tetragonal intermetallic Pd4AgAuSn2 in P4/nmm
functional: TASK
optical reflectivity at a wavelength of 589 nm: 55.43 %
index of refraction at 589 nm: 1.170
Im(ñ) at 589 nm: 2.406
index of refraction at 193 nm: 1.609
Im(ñ) at 193 nm: 1.932

hexagonal intermetallic Ti3Pd13 in P-6m2
functional: EAM (force field)
B0: 155 GPa

tetragonal neptunium rhodium germanide NpRh2Ge2 in I4/mmm, under uniaxial strain of +3% in the [001] direction
functional: HSE06 hybrid DFT
calculated energy band gap: 0.00 eV

orthorhombic In3Ga5Sb5As3 in Pmm2, +1% biaxial strain parallel to (100)
functional: HSE06 hybrid DFT
calculated direct band gap: 0.153 eV

cubic intermetallic YNiAu4 in F-43m
functional: r2SCAN meta-GGA
near-Fermi-level density of states (DOS, window half-width ≈ 0.2 eV): 0.653 states/eV per atom

trigonal zirconium tin platinum sulfide ZrSnPtS6 in P3m1
functional: ωB97X
calculated energy band gap: 5.82 eV

tetragonal intermetallic IrRh6Zn in P4/mmm
functional: DFT (PBEsol)
V/N: 13.5 Å^3/atom

orthorhombic intermetallic Ca8Pd5AuZn2 in Fmm2, Fmm2 atomic arrangement with 33% mixed pairs
functional: SevenNet-l3i5 (machine-learned potential)
formation energy from the elements: -0.64 eV per atom

rhombohedral ZnInPTe in R3m
functional: DFT (PBEsol)
B0: 59 GPa

tetragonal gold zinc germanide Au5Zn4Ge in P4/mmm, under an applied pressure of 16 GPa
functional: r2SCAN meta-GGA
V/N: 14.7 Å^3/atom

MoAgCl6 in R-3
functional: r2SCAN meta-GGA
magnetization M: 0.12 Bohr magnetons per atom

trigonal CaH2S2 in P-3m1
functional: vdW-DF
B0: 19 GPa

monoclinic ZrO2, +3% shear deformation between [010] and [100]
functional: DFT (PBEsol)
electron effective mass m*: 1.43 mₑ

ErP in P63/mmc
functional: LDA+U
near-Fermi-level density of states (DOS, window half-width ≈ 0.2 eV): 0.160 states/eV per atom
Fermi-surface average of vF: 4.573 10⁵ m/s
DOS spin polarization near EF: 1.66 %
largest local magnetic moment (spin contribution): 2.984 Bohr magnetons
lab value: ErP (NaCl type): ordered moment 5.7 μB (for Er, low temperature, neutron diffraction)

orthorhombic V3CP in Cmcm, -1% biaxial strain parallel to (001)
functional: PBEsol+DMFT
max. long-lived d moment (PM state): 0.161 Bohr magnetons
largest instantaneous d-shell magnetic moment: 1.810 Bohr magnetons
QP mass enhancement: 1.229

hexagonal strontium rhodium tin arsenide SrRh6Sn3As in P-6m2, +4.5% shear deformation between [11-20] and [1-100]
functional: r2SCAN meta-GGA
mean nearest-neighbour distance: 2.609 Å
d_min(As–first shell): 2.460 Å
first-shell As bond distance (max.): 2.577 Å

double perovskite Sr2AlTaO6 in Fm-3m, +1% biaxial strain in the (110) plane
functional: r²SCAN0
calculated energy band gap: 6.14 eV

tetragonal Sb2Te3 in I41md
functional: DFT (PBEsol)
near-Fermi-level density of states (DOS, window half-width ≈ 0.2 eV): 0.202 states/eV per atom

monoclinic intermetallic PdAg2Sn4 in C2/m
functional: DFT (PBEsol)
Debye temperature (elastic): 203.5 K

monoclinic Ba3Sr2CaPd3Ag3 in C2, +2% biaxial strain parallel to (100)
functional: r²SCAN+rVV10
V/N: 30.6 Å^3/atom

Ba3V2O8 in R-3m, -1% biaxial strain in the (0001) plane
functional: evGW@r²SCAN
calculated direct band gap: 7.431 eV
lab value: unstrained Ba3V2O8 (R-3m): band gap 3.8 eV (powder, diffuse reflectance)

triclinic C4H12F4O2Te2Ge2 in P-1, under an applied pressure of 4.5 GPa
functional: HSE06+BSE
binding energy of the lowest zero-momentum exciton: 0.727 eV
energy of the lowest optically active exciton: 3.601 eV
n at 589 nm including e–h interaction: 2.112

tetragonal intermetallic Sc3Pt2In in P4/mmm
functional: revTPSS
remark: doubtful: it includes the strain energy of another functional's geometry
formation energy from the elements: -0.93 eV per atom

tetragonal intermetallic Co4ZnAl3 in P4/mmm
functional: DFT-LDA
near-Fermi-level density of states (DOS, window half-width ≈ 0.2 eV): 0.329 states/eV per atom

tetragonal intermetallic CoNi2Pd in P4/mmm
functional: DFT (PBEsol)
MAE density (easy axis if positive): -0.486 MJ/m³
orbital magnetic moment of the most magnetic element: 0.078 Bohr magnetons
Poisson's ratio (Voigt–Reuss–Hill average): 0.312
polycrystalline longitudinal elastic wave velocity vl: 5.839 km/s
isotropic aggregate VS: 3.050 km/s
Debye temperature (elastic): 449.8 K

hexagonal CdZnSSe in P63mc
functional: PET-OMat-S (machine-learned potential)
formation energy from the elements: -0.68 eV per atom

tetragonal iron titanium silicide FeTi2Si2 in P4/mbm, +1% biaxial strain parallel to (100)
functional: r2SCAN meta-GGA
magnetization M: 0.38 Bohr magnetons per atom

M-fergusonite LuNbO4
functional: DFT (PBEsol)
mean Lu-site bond distance (CN = 8): 2.304 Å

monoclinic Zr4Ni4Si3Ge in Pm
functional: r²SCAN+rVV10
V/N: 14.9 Å^3/atom

trigonal AsTe2 in P-3m1
functional: OFR2
V/N: 27.2 Å^3/atom

orthorhombic intermetallic Hf2FeIr3 in Cmmm, +1.5% strain along the [001] axis, no transverse cell relaxation
functional: r2SCAN meta-GGA
magnetization M: 0.42 Bohr magnetons per atom

rhombohedral Sr2ZnAsPO8 in R3m
functional: DFT-LDA
remark: doubtful: it includes the strain energy of another functional's geometry
formation energy from the elements: -2.42 eV per atom